First-principles data

Within PBEsol, CoCu (P-6m2) is found to have a net magnetic moment of 0.78 μB/atom.
Within PBE+U, Zn₂CrFe₃O₈ (#166) is found to have a net magnetic moment of 0.14 μB/atom.
antiperovskite Mn3GaC (Pm-3m) (on the lattice of Mn3AlC) was studied in LDA, where its net magnetic moment equals 0.83 μB/atom. Measurements on unstrained Mn3GaC (Pm-3m) find a saturation moment per atom of 0.6622 μB (powder, in a saturating field, 4.2 K, high-field magnetisation).
CoHfF6 (Fm-3m) was studied in LDA, where its net magnetic moment equals 0.38 μB/atom.
BaTi₂HfO₆ (#121) was studied in PBEsol, where its net magnetic moment equals 0.20 μB/atom.
Fe₂AuGa (#123) was studied in revPBE, where its net magnetic moment equals 1.28 μB/atom.
Within PBE+U, Cd2VPO7 (P21) is found to have a net magnetic moment of 0.00 μB/atom.
BaPbRu2O6 (P42/mcm) was studied in PBEsol, where its net magnetic moment equals 0.30 μB/atom.
Within PBE, WRu₂Co₃ (#156) is found to have a net magnetic moment of 0.60 μB/atom.
Fe4SeTe3 (P4mm) was studied in LDA (VWN), where its net magnetic moment equals 0.94 μB/atom.
Fe₅Co₃Pt₂ (#123) (-3% biaxial strain in the (001) plane, other dimensions held) was studied in LDA, where its net magnetic moment equals 1.80 μB/atom.
L12 MnPt3 (Pm-3m) was studied in TPSS, where its net magnetic moment equals 1.07 μB/atom. Measurements on it find a saturation moment per atom of 1.01 μB (Cu3Au type, 0 K, ordered state).
TmFe₂In (#225) was studied in PBE+U, where its net magnetic moment equals 1.43 μB/atom.
Within PBEsol, Ni₂MnGa (#139) (+1.5% uniaxial strain along [100]) is found to have a net magnetic moment of 1.01 μB/atom. Experimentally, unstrained Ni2MnGa (Fm-3m) has a saturation moment per atom of 1.05 μB.
MnFeTe₂ (#164) (+1% uniaxial strain along [0001]) was studied in PBE, where its net magnetic moment equals 1.25 μB/atom.
Within PBEsol, Co2Pt3Ni (C2/m) (-0.5% biaxial strain in the (001) plane) is found to have a net magnetic moment of 0.87 μB/atom.
mu-Nb₆Co₇ (#166) (+2% biaxial strain in the (0001) plane) was studied in PBEsol, where its net magnetic moment equals 0.11 μB/atom.
Within LAK, NaFeSn₂O₆ (#15) (-0.8% biaxial strain in the (001) plane) (remark: not the ground state) is found to have a net magnetic moment of 0.50 μB/atom.
Within r2SCAN, Na₄CuPdF₈ (#2) (-0.8% biaxial strain in the (100) plane) is found to have a net magnetic moment of 0.07 μB/atom.
Within LDA, CoPd3Ni2 (C2/m) (-4.5% uniaxial strain along [001], other dimensions held) is found to have a net magnetic moment of 0.67 μB/atom.
Within PBE, Mn₃Co₃Pt₂ (#115) (+1% uniaxial strain along [001]) is found to have a net magnetic moment of 1.83 μB/atom.
Mg₂FeB₆ (#12) was studied in r2SCAN, where its net magnetic moment equals 0.30 μB/atom.
Within PBE+U, InNi3F7 (Imma) is found to have a net magnetic moment of 0.00 μB/atom.
Within PBEsol, VTa₂NbO₈ (#65) (-3% biaxial strain in the (010) plane) is found to have a net magnetic moment of 0.23 μB/atom.
Within r2SCAN, Na₂V₂O₃S₃ (#146) (on the lattice of Na2Ta2O3S3) (remark: doubtful) is found to have a net magnetic moment of 0.25 μB/atom.
LaGdO2Te (P3m1) was studied in LDA, where its net magnetic moment equals 1.40 μB/atom.
Within rev-vdW-DF2, TiSi2C2Sn (P3m1) is found to have a net magnetic moment of 0.04 μB/atom.
Within AM05, B1 CrN (-3% uniaxial strain along [111]) (remark: not the ground state) is found to have a net magnetic moment of 1.05 μB/atom.
calcite-type FeBO₃ (#167) was studied in PBE (remark: not the ground state), where its net magnetic moment equals 0.99 μB/atom.
Ni6GaAl (P4/mmm) was studied in r2SCAN, where its net magnetic moment equals 0.22 μB/atom.
Within PBEsol, Heusler Co₂MnGa (+3% uniaxial strain along [110]) is found to have a net magnetic moment of 1.02 μB/atom. Measurements on unstrained Co2MnGa (Fm-3m) find a saturation moment per atom of 1.018 μB (single crystal, 5 K, SQUID magnetometry).
Within PBEsol, eskolaite (Cr₂O₃) (+1% biaxial strain in the (11-20) plane) is found to have a net magnetic moment of 0.00 μB/atom.